PBE run on Ga₅NiHf₄ (P4/m) finished: magnetization M = 0.0 μB/atom
r²SCAN run on Mn₃Cs₂SiF₁₂ (R3̄m) finished: magnetization M = 0.3 μB/atom
PBE+U run on magnesiochromite (magnesium chromite) (remark: not the ground state) finished: magnetization M = 0.9 μB/atom
PBEsol run on CuNi₄La (P6̄m2) finished: magnetization M = 0.1 μB/atom
PBE run on SnNiRhMn (F4̄3m), under an applied pressure of 20 GPa finished: magnetization M = 1.0 μB/atom; vs measured: SnNiRhMn (L2_1 Heusler, Fm-3m) at ambient pressure: saturation moment per atom 1.01 μB
PBE run on Fe₃CrCo₂O₈ (R3̄m), (0001) biaxial strain, ε_∥ = +1.5%, ε_⊥ = 0 finished: magnetization M = 0.7 μB/atom; vs measured: unstrained CoFe1.5Cr0.5O4 (alloy, Fd-3m): saturation moment per atom 0.416 μB (5 K, SQUID hysteresis loop to 5 T)
PBE+U run on FeRb₆O₄ (P6₃mc) finished: magnetization M = 0.0 μB/atom
revPBE run on chromium(III) oxide chloride, nanosheet, biaxial in-plane strain ε = +0.8% finished: magnetization M = 1.0 μB/atom
PBE+U run on NiRe₂Ba₃O₉ (P6₃/mmc) finished: magnetization M = 0.3 μB/atom
PBE run on Sn₄NiRb₃ (Pmmn) finished: magnetization M = 0.0 μB/atom
HSE03 run on GaMn₃P (Pm3̄m) (remark: not the ground state) finished: magnetization M = 2.3 μB/atom
PBEsol run on MoV₂NbSe₆ (R3) (remark: doubtful) finished: magnetization M = 0.2 μB/atom
r²SCAN run on FeMg₃Si₂O₈ (Pmc2₁), +1.5% [010] uniaxial strain finished: magnetization M = 0.3 μB/atom
PBE+U run on Zr₂FeO₅ (Cmcm) finished: magnetization M = 0.5 μB/atom
PBEsol run on CoBaS₂ (P4/nmm) finished: magnetization M = 0.0 μB/atom
PBE run on RhMn₂La (Ama2) finished: magnetization M = 0.0 μB/atom